hexagonal Y2CN2O2 (space group P63/mmc); G0W0+BSE; binding energy E_bind of the lowest momentum-direct exciton 0.869 eV; index of refraction at 589 nm (excitons included) 1.986
SnTi3Se6Te2 (space group P3m1), at 4.5 GPa; LAK; density of states within about 0.4 eV of the Fermi energy 0.378 states/eV per atom
tetragonal TiGeO4 (space group I-4); DFT-PBEsol; formation energy per atom -2.29 eV atom⁻¹
orthorhombic RbAg3I6 (space group Cmmm), at a pressure of 1.5 GPa; DFT-HSE06; density of states within about 0.2 eV of the Fermi energy 0.240 states/eV per atom
rhombohedral Hg3Zn2S5 (space group R3m), biaxially strained by +2% in the (11-20) plane; Stillinger-Weber (force field); atomic volume 23.3 A^3/atom
tetragonal InGaSb2 (space group P4/mmm), [110] axis strained uniaxially by +3%; DFT (LDA); density of states within about 0.2 eV of the Fermi energy 0.607 states/eV per atom; mean Fermi speed 8.396 10⁵ m/s
triclinic C24H15F6O8PSe8 (space group P-1); r2SCAN+D3(BJ) (remark: without LO-TO splitting); maximum zone-center phonon frequency (no LO-TO splitting) 3614 1/cm
tetragonal FeGa5 (space group I4/mcm); DFT-r2SCAN; density of states within about 0.4 eV of the Fermi energy 0.391 states/eV per atom; spin polarization ratio near the Fermi energy -36.90 %; G_VRH 44.33 GPa; polycrystalline Young's modulus (Hill) 112.9 GPa; single-crystal elastic constant C11 147.9 GPa; single-crystal elastic constant C12 40.78 GPa
weberite-type Ag2Te2O7, biaxially strained by -0.75% in the (001) plane; DFT-PBEsol; atomic volume 12.8 A^3/atom
Ti3MoAl2 (space group P-3m1), -1.5% uniaxial strain along [0001]; DFT-r2SCAN; elastic strain energy 3.233 meV/atom; stress along the uniaxial loading direction (positive for tension) -3.964 GPa
triclinic tungsten thiotetrabromide (space group P-1); r2SCAN+D3(BJ) (remark: doubtful); hole eff. mass (directional harmonic avg.) 1.923 m_0
CrAu3 (space group Pm-3m); DFT-r2SCAN; density of states within about 0.2 eV of the Fermi energy 0.336 states/eV per atom; mean Fermi speed 6.788 10⁵ m/s; spin polarization ratio near the Fermi energy -15.38 %; G_VRH 24.86 GPa; polycrystalline Young's modulus (Hill) 70.36 GPa; single-crystal elastic constant C11 160.5 GPa
monoclinic PtCuO2 (space group P2/m); SevenNet-l3i5 (machine-learned potential); bulk modulus K 152 GPa
monoclinic Zr5NbC5 (space group C2/m); DFT-PBEsol; formation energy per atom -0.83 eV atom⁻¹
tetragonal BaCaPt (space group P4/nmm); DFT-PBEsol (remark: without LO-TO splitting); maximum zone-center phonon frequency (no LO-TO splitting) 234 1/cm
cubic CoCuAl (space group F-43m); PET-OMat-S (machine-learned potential); atomic volume 14.1 A^3/atom
monoclinic Ca4SbBr5 (space group C2/m); DD-RSH-CAM+SOC; calculated minimum vertical band gap 3.130 eV
cubic Zr3InN (space group Pm-3m); DFT-r2SCAN; cell parameter a 4.509 Å; density ρ 7.291 g/cc; average nearest-neighbor distance ⟨d_NN⟩ 2.441 Å; shortest N nearest-neighbour distance 2.254 Å; maximum first-shell N–neighbour separation r_max 2.254 Å
tetragonal magnesium metastannate (space group P4mm); rev-vdW-DF2 (remark: doubtful); hole eff. mass (directional harmonic avg.) 2.459 m_0
rhombohedral Sn3Ge3Si2 (space group R3m); PET-OMat-S (machine-learned potential); G_VRH 27.65 GPa; polycrystalline Young's modulus (Hill) 69.95 GPa; single-crystal elastic constant C11 85.00 GPa; single-crystal elastic constant C12 27.27 GPa; single-crystal elastic constant C13 30.23 GPa; single-crystal elastic constant C33 102.6 GPa
C10H10F6ClN2P (space group C2/m); HSE06+D3; cell parameter a 12.87 Å; unit-cell parameter b 6.657 Å; cell length c 8.376 Å; density ρ 1.606 g/cc; average nearest-neighbor distance ⟨d_NN⟩ 1.251 Å; lattice parameter β (conventional cell) 102.7 deg
tetragonal BFO; SCAN; highest spin moment of any atom 3.943 μ_B [measured: BiFeO3 (rhombohedrally distorted perovskite, R3c): ordered moment = 4.11 μB (single crystal, for Fe)]
monoclinic Cs2In3I2Br3 (space group C2/m); SevenNet-0 (machine-learned potential) (remark: doubtful: it relaxed to a cell whose proportions differ from the given one's by over 8%); atomic volume 46.2 A^3/atom
ZrTi3Co2Si2 (space group Pm), on the lattice of ZrTi3Co2Ge2; DFT-PBEsol; density of states within about 0.2 eV of the Fermi energy 1.004 states/eV per atom